First-principles data

At the hybrid DFT (HSE06) level, O5 Si1 V2 (Fddd) (temperature: 600) shows a HSE06-BTE ratio of four-phonon to total scattering for heat-conducting modes at T = 600 K of 11.8 % and a mean free path above which phonons carry half of the heat at 600 K (Boltzmann transport, HSE06) of 9.3 nm.
According to a model fitted to full electron-phonon transport (PBEsol, on bands fitted to HSE06's, with spin-orbit coupling), boron antimonide (F-43m) (carriers: both) has an n-type PF_max (averaged over directions, model fitted to full electron-phonon matrix elements) of 64 μW/(cm K²) and a maximum p-type power factor (direction-averaged, from a model fitted to full matrix elements) of 88 μW/(cm K²).
According to DFT (r2SCAN), N4 Nb1 Ti3 (I4/mmm) has a formation enthalpy of -1.75 eV atom⁻¹.
According to r2SCANh, Ca1 N3 Sr1 Ta1 (Cc) has a net magnetic moment μ of 0.00 μB/atom.
According to DFT (r2SCAN), Re4 Ti1 W5 (R-3m) has a K0 of 326 GPa.
At the DFT (r2SCAN) level, Cu1 Fe1 Ge4 Li3 Mn4 Ni3 (P-43m) shows a formation enthalpy of -0.25 eV atom⁻¹.
According to DFT (PBEsol), silica (R32) has a cell volume per atom of 16.1 Å3/atom. Experiment gives SiO2 (P3221) a volume of 12.56 Å³/atom (diffraction).
According to DFT (r2SCAN), Au1 Cu1 Si1 Te4 Zn1 (I-4) has a formation enthalpy of -0.18 eV atom⁻¹.
According to DFT (r2SCAN), Sc1 Se3 Si1 (R-3) (carriers: electrons, per-atom: 0.1) has a SC transition temperature (r2SCAN, electron-doped, 0.1 e⁻/atom) of 0.0 K, an anisotropic Tc at a doping of 0.1 electrons per atom (r2SCAN) of 0.0 K, a r2SCAN λep at 0.1 e⁻/atom doping of 0.12 and an Allen-Dynes logarithmic average frequency ωln for n-type doping of 0.1 carriers per atom, calculated with r2SCAN of 19.4 meV.
At the DFT (r2SCAN) level, Mo3 O12 Sr4 Ti1 (P4/mmm) shows a cell volume per atom of 12.5 Å3/atom.
According to r2SCAN+rVV10, In2 Zr1 (I41/amd) has a crystallographic density Dx of 8.13 g/cm^3, an energy relative to competing phases of -18 meV/atom, a cohesive energy of the solid of 4.18 eV atom⁻¹ and a DOS at EF of 0.30 per eV per atom.
At the hybrid DFT (HSE06) level, TmWB4 (Pbam) (remark: 4f levels left out) shows a computed band gap of 0.43 eV.